HfTaMn4 (P-3m1) by DFT (r2SCAN) → ρλ product along the least favorable axis 42.6 ×10⁻¹⁶ Ω m²
Ga3Se4 (P-43m) by r²SCAN+rVV10 → ratio of absorption cross-section to particle volume for a small sphere suspended in water at wavelengths of 400 to 700 nm 2.0 μm²/μm³, ratio of absorption cross-section to particle volume for a small sphere suspended in water at wavelengths of 700 to 1350 nm 24 μm²/μm³
Y6PdAs2Se3 (C2/m) by DFT (r2SCAN) → G-modulus 43.0 GPa, Young's modulus 109 GPa, negative ratio of transverse to axial strain 0.26, theoretical density 5.83 g/cm3, bulk modulus of elasticity 76.8 GPa, universal anisotropic index 0.75
Ni15Al4Sb (P4/mmm) by DFT (r2SCAN) → magnetic moment per atom 0.00 Bohr magnetons per atom
cerium(III) bromide (CeBr3) (P6_3/m) by r²SCAN+U → mean net atomic charge of Ce from Bader analysis 2.02 e, mean net atomic charge of Br from Bader analysis -0.67 e
Ba2CaCuCr2F14 (C2/c) by hybrid DFT (HSE06) → calculated band gap E_g 4.49 eV
TlSbSe2 (P21/m) by r²SCAN+rVV10 → hole eff. mass (18° from a) 0.20 m0, hole effective mass along [010] 0.37 m0, hole eff. mass (18° from ab-plane normal) 1.2 m0
Li2ThSnS4 (P2/m) by r²SCAN shifted to the HSE06 gap → refractive index nearly perpendicular to (100) at a wavelength of 589 nm 2.72, refractive index n along [010] at λ = 589 nm 2.97, n(589 nm) at 4° from c 3.10
WMn8Ru3 (P3m1) by DFT (r2SCAN) → ⟨V_Bader⟩(W) 16.4 Å^3, ⟨V_Bader⟩(Mn) 10.8 Å^3, ⟨V_Bader⟩(Ru) 16.9 Å^3
TmPt2Si (Pnma) by DFT (r2SCAN) → atomic volume 17.0 Å3/atom
RbSnSe2S (P-1) by r²SCAN+rVV10 → [111] hole mass 0.63 m0, hole effective mass m_h* at 13° to the [1−11] axis 3.3 m0, hole effective mass m_h* at 16° to the [10−1] axis 4.5 m0
In6Sn5 (C2/m) by DFT (r2SCAN) → electron occupation of the 5p subshell per tin atom 2.4, occupied Sn 5p band center relative to the Fermi level -2.93 eV
HfPd5 (C2/m) by DFT (r2SCAN) → ⟨V_Bader⟩(Hf) 12.3 Å^3, ⟨V_Bader⟩(Pd) 16.2 Å^3
barium metavanadate (BaV2O6) (C2/m) by DFT (r2SCAN) → calculated slope of the minimum direct gap vs. ln(V/V_0) -0.27 eV, bulk modulus of elasticity 7.6 GPa [measured: BaV2O6 (C222): bulk modulus 50 GPa (powder X-ray diffraction in a diamond anvil cell below 4 GPa)]
C18H16O5S (P-1) by r²SCAN+rVV10 → effective electron mass at 29° to the [110] direction 4.4 m0, effective electron mass at 20° to the [1−10] direction 7.2 m0, electron mass 8° off the ab-plane normal 39 m0
SrZn3In (I4mm) by DFT (r2SCAN) → interband contribution to ε_2 at 0.5 eV 48, interband contribution to ε_2 at 0.75 eV 31, interband contribution to ε_2 at 1 eV 28, interband contribution to ε_2 at 1.25 eV 23, interband contribution to ε_2 at 1.5 eV 18, interband contribution to ε_2 at 2 eV 19
YMgFe (C2/m) by DFT (r2SCAN) → electron occupation of the 4d subshell per yttrium atom 2.4, occupied Y 4d band center relative to the Fermi level -1.56 eV, electron occupation of the 3d subshell per iron atom 6.9, occupied Fe 3d band center relative to the Fermi level -2.31 eV
LaCuAg (C2/m) by DFT (r2SCAN) → color coordinate L* 78, CIELAB a* (+ red, − green) 2, b* 9, colour coordinate C* (CIELAB) 9
FeCrO2F2 (Pmm2) by r²SCAN+U+rVV10 shifted to the HSE06 gap → absorption threshold for vertical transitions at α = 1 μm⁻¹ 3.45 eV, calculated absorption onset energy minus bandgap 0.16 eV, absorption threshold for vertical transitions at α = 10 μm⁻¹ 4.58 eV, α_dir(589 nm) 0.00 per μm, ideal solar cell efficiency for a 0.5 μm thick absorber with direct absorption only 1.5 %
La8MgZn2 (C2/m) by DFT (r2SCAN) → atomic volume 32.4 Å3/atom
Ca4ZrTi3Ge4O20 (P-1) by DFT (r2SCAN) → shortest Ge–O bond length 1.74 Å, shortest Ti–O bond length 1.85 Å, shortest Zr–O bond length 2.03 Å, shortest Ca–O bond length 2.28 Å
Sc2PTe (P6_3/mmc) by DFT (r2SCAN) → electric field gradient V_zz at Te 4.38 ×10²¹ V/m², quadrupole asymmetry parameter for tellurium 0.00
Sr2Pd2Ga (Fdd2) by DFT (r2SCAN) → electron occupation of the 4d subshell per palladium atom 9.5, occupied Pd 4d band center relative to the Fermi level -2.99 eV, electron occupation of the 4s subshell per gallium atom 1.4, occupied Ga 4s band center relative to the Fermi level -6.28 eV, electron occupation of the 4p subshell per gallium atom 2.7, occupied Ga 4p band center relative to the Fermi level -2.03 eV
CsNiPO4·6H2O (F-43m) by r²SCAN+U → magnetization 0.093 T
K2CrH2F8 (P21/c) by hybrid DFT (HSE06) → calculated band gap E_g 3.49 eV
Zr3Ir4 (R-3) by DFT (r2SCAN) → DOS at the Fermi level (SOC included) 0.66 per eV per atom, cohesive energy including spin-orbit coupling 6.88 eV/atom
Ta4Nb5Au (P4/mmm) by DFT (r2SCAN) → calculated E_gap with SO coupling 0.00 eV
Sc2Rh5GaB2 (P4/mbm) by DFT (r2SCAN) → DOS at E_F 0.25 per eV per atom
CrPSe3S (C2/m) by r²SCAN+rVV10 → bulk modulus B 29 GPa
nickel monoboride (NiB) (I4_1/amd) by DFT (r2SCAN) → G-modulus 114 GPa, Young's modulus 301 GPa, negative ratio of transverse to axial strain 0.32, theoretical density 7.30 g/cm3, bulk modulus of elasticity 276 GPa, universal anisotropic index 0.12 [measured: NiB (CrB type, Cmcm): density 7.13 g/cm³]
AuZn6Ga12 (R-3) by DFT (r2SCAN) → electron occupation of the 5d subshell per gold atom 9.5, occupied Au 5d band center relative to the Fermi level -5.31 eV, electron occupation of the 3d subshell per zinc atom 9.9, occupied Zn 3d band center relative to the Fermi level -7.84 eV, electron occupation of the 4s subshell per gallium atom 1.3, occupied Ga 4s band center relative to the Fermi level -6.23 eV
Sr2AcTaO6 (P2_1/c) by DFT (r2SCAN) → ⟨V_Bader⟩(Sr) 17.0 Å^3, ⟨V_Bader⟩(Ac) 21.3 Å^3, ⟨V_Bader⟩(Ta) 9.1 Å^3, ⟨V_Bader⟩(O) 15.2 Å^3